{"compound": "Ta3Nb", "space_group": "Fm-3m", "method": "GGA-PBE", "near-Fermi-level density of states (DOS, window half-width ≈ 0.4 eV) [states/eV per atom]": 1.353, "isotropic shear modulus μ (Hill approximation) [GPa]": 59.89, "Young's modulus (Voigt–Reuss–Hill average) [GPa]": 162.6, "ω_max(Γ) of the simulation cell [cm^-1]": 183.2, "mixing energy relative to Nb and Ta in the Im-3m structure [meV atom⁻¹]": 0.449, "Poisson's ratio (Hill)": 0.357}
{"compound": "wurtzite indium monoantimonide", "system": "Cmc2₁ starting structure", "method": "GGA-PBEsol", "enthalpy of formation [eV per atom]": -0.06, "observed": "InSb (cubic, F-43m): formation enthalpy = -30.5 kJ/mol (298 K)"}
{"compound": "rock-salt sodium fluoride", "system": "-1% [111] uniaxial strain", "method": "r²SCAN+D3(BJ)", "computed band gap [eV]": 7.34, "observed": "unstrained NaF (Fm-3m): band gap = 11.5 eV (approximate value)"}
{"compound": "CaGaSiH", "space_group": "P3m1", "method": "GGA-PBE", "enthalpy of formation [eV per atom]": -0.37}
{"compound": "CoCuAl2", "space_group": "Fm-3m", "method": "GGA-PBEsol", "enthalpy of formation [eV per atom]": -0.38}
{"compound": "LuAuGe", "space_group": "P6_3mc", "method": "revPBE", "remark": "doubtful", "near-Fermi-level density of states (DOS, window half-width ≈ 0.2 eV) [states/eV per atom]": 0.136}
{"compound": "NaCl-type barium monosulfide", "method": "GGA-PBEsol", "remark": "without LO-TO splitting", "top zone-centre optical mode [cm^-1]": 145, "observed": "highest zone-centre phonon = 150 cm⁻¹ (infrared reflection TO mode)"}
{"compound": "elemental thallium", "space_group": "P6_3/mmc", "system": "at 1 gigapascals", "method": "GGA-PBEsol", "minimum optical phonon frequency ω_min at the Γ point (imaginary modes negative) [cm^-1]": 33.92}